Calculated properties

r2SCAN+rVV10 run on Ni4Pd [R-3m] finished: lowest optical vibration at Γ = 73 cm⁻¹, highest vibration at Γ, without the longitudinal shift = 294 cm⁻¹
r2SCAN meta-GGA run on CuRhRaH6 [Pbcm] finished: lowest optical vibration at Γ = 43 cm⁻¹, highest vibration at Γ, without the longitudinal shift = 1969 cm⁻¹
r2SCAN meta-GGA run on Pd4NiCoSi3 [Amm2] finished: lowest optical vibration at Γ = 66 cm⁻¹, highest vibration at Γ, without the longitudinal shift = 397 cm⁻¹
r2SCAN meta-GGA run on PtNi4Co3 [P4/mmm] finished: lowest optical vibration at Γ = 66 cm⁻¹, highest vibration at Γ, without the longitudinal shift = 284 cm⁻¹
r2SCAN+U run on VTiO4 [Cmmm] finished: lowest optical vibration at Γ = -188 cm⁻¹
r2SCAN meta-GGA run on Fe2ThGeC [Cmcm] finished: lowest optical vibration at Γ = 87 cm⁻¹, highest vibration at Γ, without the longitudinal shift = 731 cm⁻¹
r2SCAN+rVV10 run on Mg4B3H4O6F [P2] finished: lowest optical vibration at Γ = 33 cm⁻¹, highest vibration at Γ, with the longitudinal shift = 2469 cm⁻¹
r2SCAN+rVV10 run on Ca3Pm3TlSnN2 [R-3m] finished: lowest optical vibration at Γ = -33 cm⁻¹, highest vibration at Γ, without the longitudinal shift = 437 cm⁻¹
r2SCAN meta-GGA run on Y3Co13B2 [P6/mmm] finished: lowest optical vibration at Γ = 92 cm⁻¹, highest vibration at Γ, without the longitudinal shift = 613 cm⁻¹
r2SCAN meta-GGA run on WSi2 [Pnma] finished: lowest optical vibration at Γ = 138 cm⁻¹, highest vibration at Γ, without the longitudinal shift = 475 cm⁻¹; vs observed: WSi2 (I4/mmm): highest zone-centre phonon 450 cm⁻¹ (film, Raman scattering)